First-principles data

Fe$_{7}$TiO$_{12}$ (space group R3m, No. 160) by r2SCAN+U → cell volume per atom 10.9 Å^3/atom
MnCl2 (space group Pnnm) by r2SCAN+U → cell volume per atom 22.8 Å^3/atom
Sc$_{2}$TiC$_{3}$ (space group P6$_{3}$/mmc, No. 194), NM calculation by DFT-r2SCAN → cell volume per atom 12.0 Å^3/atom
Sc7U2S10 (space group Pm) by DFT-r2SCAN → cell volume per atom 19.4 Å^3/atom
nickel trihydroxide (space group R3c, No. 161) by r2SCAN+U+rVV10 → cell volume per atom 6.9 Å^3/atom
Ba$_{2}$MgCl$_{6}$ (space group Fm$\bar{3}$m, No. 225) by r2SCAN0 → cell volume per atom 25.3 Å^3/atom
NiCoFe$_{4}$O$_{8}$ (space group C2/m, No. 12) by r2SCAN+U → cell volume per atom 10.5 Å^3/atom
BaMnBiH (space group R-3m) by r2SCAN+rVV10 → cell volume per atom 27.7 Å^3/atom
La13Mn2Ag4 (space group Immm) by DFT-r2SCAN → cell volume per atom 32.5 Å^3/atom
Ag$_{2}$CoTe$_{2}$ (space group Ibam, No. 72) by DFT-r2SCAN → cell volume per atom 21.8 Å^3/atom
NiMn2PN4 (space group Cm) by DFT-r2SCAN → cell volume per atom 10.4 Å^3/atom
YZn$_{3}$P$_{3}$ (space group R3m, No. 160) by r2SCAN+rVV10 → cell volume per atom 19.1 Å^3/atom
NaMnF3 (space group I4/mcm) by r2SCAN+U → cell volume per atom 13.3 Å^3/atom; vs expt.: NaMnF3 (Pnma): volume = 12.76 Å³/atom (diffraction)
dititanium nitride (space group R$\bar{3}$m, No. 166) by DFT-r2SCAN → cell volume per atom 12.5 Å^3/atom; vs expt.: Ti2N (I41/amd): volume = 12.58 Å³/atom (diffraction)
β-PtO2 (space group Pnnm) by DFT-r2SCAN → cell volume per atom 10.7 Å^3/atom
Rb$_{2}$CuFeF$_{6}$ (space group I4/mmm, No. 139) by r2SCAN+U → cell volume per atom 14.4 Å^3/atom
BaSrIr$_{2}$Sn$_{2}$ (space group P4/nmm, No. 129) by DFT-r2SCAN → cell volume per atom 27.3 Å^3/atom
magnesium tetrafluoroborate (space group P2$_{1}$, No. 4) by DFT-r2SCAN → cell volume per atom 12.9 Å^3/atom
HfZrI$_{4}$ (space group P2/m, No. 10) by r2SCAN+rVV10 → cell volume per atom 30.7 Å^3/atom
In$_{2}$ZrI$_{6}$ (space group P4/mnc, No. 128) by r2SCAN+rVV10 → cell volume per atom 38.9 Å^3/atom
CoO (space group R3m) by r2SCAN+U → cell volume per atom 11.1 Å^3/atom; vs expt.: CoO (Fm-3m): volume = 9.68 Å³/atom (diffraction)
Sc$_{3}$Al (space group P6$_{3}$/mmc, No. 194) by DFT-r2SCAN → cell volume per atom 21.8 Å^3/atom
Cs$_{2}$InGaBr$_{6}$ (space group Fm$\bar{3}$m, No. 225) by r2SCAN+rVV10 → cell volume per atom 34.3 Å^3/atom
LiBaNbS$_{4}$ (space group I$\bar{4}$, No. 82) by DFT-PBE → cell volume per atom 27.6 Å^3/atom